Simulation summary

Within r²SCAN+rVV10, ThPbTe (P4/nmm, tetragonal) is found to have a calculated density of 10.30 g/cm3, an energy above the lowest-energy combination of other phases of 6 meV/atom, a cohesive energy (E<sub>coh</sub>) of 5.03 eV atom⁻¹ and a DOS at E<sub>F</sub> of 0.27 per eV per atom.
Within r²SCAN+rVV10, clinopyroxene ZnSiO3 (C2/c) is found to have a calculated density of 4.32 g/cm3, an energy above the lowest-energy combination of other phases of 14 meV/atom and a cohesive energy (E<sub>coh</sub>) of 5.51 eV atom⁻¹. Experiment gives ZnSiO3 (ilmenite, R-3) a density of 5.253 g/cm³ (X-ray density, powder X-ray diffraction).
Sc5Tl3 (P63/mcm) was studied in r2SCAN, where its current spin polarization P (majority minus minority) equals 0.0 %, its minimum plasma energy ħω_p over all directions equals 1.60 eV, its maximum directional plasma frequency ω<sub>p</sub>,max equals 1.61 eV, its resistivity scaling figure of merit ρ<sub>0</sub> × λ equals 31.6 10⁻¹⁶ Ω m², its resistivity times electron mean free path along the axis where the product is smallest equals 31.5 10⁻¹⁶ Ω m² and its ρλ along the worst axis equals 31.7 10⁻¹⁶ Ω m².
SrCaPb (Pnma) was studied in r²SCAN+rVV10, where its cell volume per atom equals 35 Å^3/atom. Measurements on it find a volume of 35.84 Å³/atom (diffraction).
RhTbSi<sub>3</sub> (I4mm, tetragonal) was studied in PBEsol, quasi-harmonic to first order, where its average α<sub>L</sub> (PBEsol, 300–1000 K) equals 9.9 ppm/°C, its average linear thermal expansion coefficient at 300 K (PBEsol) equals 9.1 ppm/°C, its average Grüneisen parameter at 300 K (PBEsol) equals 1.60 and its α<sub>V</sub> B<sub>T</sub> (300 K, PBEsol) equals 3.57 MPa/K.
Within r2SCAN, Ga<sub>3</sub>Ca<sub>4</sub>Si<sub>5</sub> (Pmm2, orthorhombic) is found to have a solar absorptance of a flat surface of 50 %, a quasi-static Q<sub>LSPR</sub> (−ε<sub>1</sub>/ε<sub>2</sub>) at 555 nm of 0.00, a reflectivity R(λ = 555 nm) of 31 %, a daylight transmittance at a film thickness of 10 nm of 50 %, a reflectance difference between polarizations at 555 nm of 12 points and a ratio of the second-largest to the largest principal plasma energy of 0.75.
GaZn<sub>2</sub>CuS<sub>4</sub> (I-4, tetragonal) was studied in DD-r²SCANH with spin-orbit coupling, where its offset of the lowest direct gap above the band gap computed with DD-r²SCANH equals 0.00 eV.
Within r2SCAN, RbNa(IO3)2 (R3) is found to have a calculated density of 4.31 g/cm3 and a cohesive energy (E<sub>coh</sub>) of 3.10 eV atom⁻¹.